Crystal	Space group	System	Theory	Result	lab value
CdPb2S6Sn3	C2/m	-	DFT (PBEsol)	a 17.73 Å; lattice constant b 4.089 Å; c-axis length 8.169 Å; volumetric mass density 6.206 g/cm3; mean NN distance 2.734 Å; lattice angle β of the conventional cell 103.7 degrees	-
CdSe2Sn2Te	P3m1	-3% equibiaxial strain in (0001)	DFT (PBEsol)	theoretical band-gap energy 0.0 eV	-
zinc-blende AlSb	-	uniaxial [110] strain of -1%	hybrid DFT (HSE06)	theoretical lowest direct bandgap 2.246 eV; elastic strain energy 0.824 meV per atom; stress along the uniaxial loading direction (positive for tension) -0.881 GPa	unstrained AlSb (F-43m): smallest direct gap = 2.3 eV
Cd2BeSSe2	P3m1	-	PET-OMat-S (machine-learned potential)	average volume per atom 24 Å3/atom	-